TiIrGa$_{5}$ (space group No. 123), silicon at the gallium position (SiGa) (11-fold site), 5% Si substitution by DFT-PBEsol => mean density of states in a window of roughly ±0.4 eV centred on E$_{F}$ 0.464 states/eV per atom
NiPdF$_{10}$ (space group No. 2) by r2SCAN+D3(BJ) => mean density of states in a window of roughly ±0.4 eV centred on E$_{F}$ 0.623 states/eV per atom, spin polarisation of the electronic states near the Fermi level -74.28 %, maximum spin magnetic moment on a single atom 1.314 μ_B
lithium niobite (LiNbO$_{2}$), cobalt at the niobium position (CoNb), 25% Co substitution by TASK (remark: doubtful: the moment doesn't fit the electron count, so bands are partly filled on this k-mesh) => total magnetic moment per cell 3.722 μ_B, maximum spin magnetic moment on a single atom 2.874 μ_B
NaHg$_{2}$GaO$_{4}$ (space group No. 121) by MACE-MPA-0+D3(BJ) (machine-learned potential) => atomic volume 15.6 Å3/atom
BaMnIrAs2 (space group I-4m2), neutral Mn vacancy, 25-atom cell by PBEsol+DMFT (remark: not the ground state) => largest screened d-shell local moment in the paramagnetic phase 2.835 μ_B, maximum equal-time d-shell moment 3.187 μ_B
La$_{4}$Pt$_{3}$Ni (space group No. 25), neutral vacancy on the lanthanum sublattice (VLa) (next to 1 Ni and 6 Pt), supercell size: 32 atoms, reference: pure elements by hybrid DFT (HSE06) (remark: doubtful: it includes the strain energy of another functional's geometry) => defect formation enthalpy ΔH$_{f}$ 3.10 eV
Sc$_{3}$Al$_{5}$Ir$_{4}$Co$_{2}$Ni$_{2}$ (space group No. 6) by SevenNet-0 (machine-learned potential) => bulk modulus K 198 GPa
CoPdAu$_{2}$In (space group No. 156), neutral indium-on-gold antisite defect (InAu) (11-fold site), supercell size: 30 atoms, reference: pure elements by DFT (r2SCAN) (remark: doubtful) => defect formation enthalpy ΔH$_{f}$ 0.01 eV
Co$_{4}$Pt (space group No. 87), (110) surface plane, t$_{film}$ = 12.0 Å by DFT-PBEsol => net magnetic moment μ 1.48 μB/atom
Ni2SnSb (space group Pbcm), (010) surface, 10.2 Å film by DFT (LDA) => vacuum work function 4.62 eV
Rb2Cu2HfTe4 (space group C222), Bi substituting for Te, 1 in 16 by ωB97X => theoretical electronic gap between occupied and empty levels 5.000 eV, total magnetic moment per cell 1 μ_B, maximum spin magnetic moment on a single atom 0.323 μ_B
Mg$_{3}$Hf$_{2}$TaN$_{6}$ (space group No. 12), (100) surface plane, t$_{film}$ = 19.9 Å by r2SCAN+SOC => mean density of states in a window of roughly ±0.2 eV centred on E$_{F}$ 0.160 states/eV per atom
Mg$_{2}$HgZn$_{3}$S$_{6}$ (space group No. 8), neutral vacancy on the zinc sublattice (VZn) (site 3 of 3), 36-atom supercell by hybrid DFT (HSE06) => average outward movement of the atoms coordinating the defect site -0.231 Å, largest displacement magnitude among host-lattice atoms 1.057 Å
YNi$_{4}$ZnSn$_{2}$ (space group No. 166), (11$\bar{2}$0) surface plane, t$_{film}$ = 10.5 Å by DFT (r2SCAN) => surface energy γ 1.36 J/m^2
CsVN$_{2}$ (space group No. 227), niobium at the vanadium position (Nb$_{V}$), sublattice concentration 1/8 by MS-B86bl (remark: doubtful: it includes the strain energy of another functional's geometry) => energy of substitution -0.35 eV
MgCd$_{2}$STe$_{2}$ (space group No. 44), (010) surface plane, t$_{film}$ = 13.2 Å by DFT-PBEsol => ionization potential 5.52 eV
ordered MgS$_{0.5}$Te$_{0.5}$ (space group No. 122), (110) surface plane, t$_{film}$ = 6.4 Å by hybrid DFT (HSE06) => surface energy γ 0.47 J/m^2
ZrSHCl (space group No. 160), two-dimensional structure, layer count 1 by DFT-PBEsol => theoretical E$_{g}$ (direct) 2.159 eV
Sr$_{2}$IrN$_{2}$ (space group No. 139), (001) surface plane, t$_{film}$ = 18.6 Å by DFT (r2SCAN) => mean density of states in a window of roughly ±0.2 eV centred on E$_{F}$ 0.715 states/eV per atom
Ti$_{6}$C$_{2}$NO$_{3}$ (space group No. 12), neutral vacancy on the titanium sublattice (VTi) (site 2 of 2), supercell size: 36 atoms, reference: pure elements by DFT (r2SCAN) => defect formation enthalpy ΔH$_{f}$ 2.41 eV
Fe$_{3}$CoPd$_{4}$Mn$_{4}$Ni$_{4}$ (space group No. 10) by PET-OMat-S (machine-learned potential) => formation energy from the elements 0.05 eV/atom
zircon-type bismuth orthovanadate, gallium at the vanadium position (Ga$_{V}$), sublattice concentration 1/6 by DFT (r2SCAN) => unit cell dimension a 7.224 Å, cell parameter along the c axis 6.506 Å, ⟨d$_{NN}$⟩ (dopant site, 4-fold coordination) 1.857 Å, relative change in volume per atom -1.543 %
Li$_{3}$AcBi$_{2}$ (space group No. 164), (11$\bar{2}$0) surface plane, t$_{film}$ = 9.5 Å by optPBE-vdW => theoretical energy band gap 0.67 eV
C-type lutetium pyrosilicate, nickel at the silicon position (NiSi), sublattice concentration 1/6 by hybrid DFT (HSE06) => theoretical widest DOS gap near the Fermi level E$_{F}$ 2.512 eV, theoretical electronic gap between occupied and empty levels 1.581 eV, total magnetic moment per cell 4 μ_B, maximum spin magnetic moment on a single atom 2.214 μ_B [experiment: undoped Lu2Si2O7 (C2/m): optical gap = 7.15 eV (10 K, exciton peak in synchrotron VUV luminescence excitation)]
Y6Bi2SbO6 (space group Fmmm) by DFT-PBEsol (remark: doubtful: it relaxed to a cell whose proportions differ from the given one's by over 8%) => mean density of states in a window of roughly ±0.4 eV centred on E$_{F}$ 0.140 states/eV per atom, mixing enthalpy with respect to I4/mmm Y$_{2}$BiO$_{2}$ and I4/mmm Y$_{2}$SbO$_{2}$ 0.427 meV/atom
IrAu$_{8}$ (space group No. 139) by r2SCAN+SOC (remark: doubtful: it includes the strain energy of another functional's geometry) => formation energy from the elements 0.15 eV/atom
CaMg$_{5}$Ag$_{2}$ (space group No. 71), (010) surface plane, t$_{film}$ = 4.3 Å by DFT-PBEsol => vacuum work function 3.34 eV
ZrVS4 (space group Pc), (010) surface, 6.0 Å film by DFT-PBEsol => net magnetic moment μ 0.17 μB/atom
SrPtCuZn (space group R3m) by DFT (r2SCAN) => unit cell dimension a 4.338 Å, cell parameter along the c axis 15.79 Å
Ti3VC2 (space group P63/mmc), Mn substituting for V, 1 in 8 by DFT (r2SCAN) (remark: doubtful) => spin polarisation of the electronic states near the Fermi level 1.11 %, total magnetic moment per cell 9.737 μ_B, maximum spin magnetic moment on a single atom 3.911 μ_B
InAlAsSb (space group No. 160), (11$\bar{2}$0) surface plane, t$_{film}$ = 10.8 Å by hybrid DFT (HSE06) => theoretical E$_{g}$ (direct) 1.463 eV
AlGaTeSe$_{4}$ (space group No. 82) by hybrid DFT (HSE06) => theoretical energy band gap 2.31 eV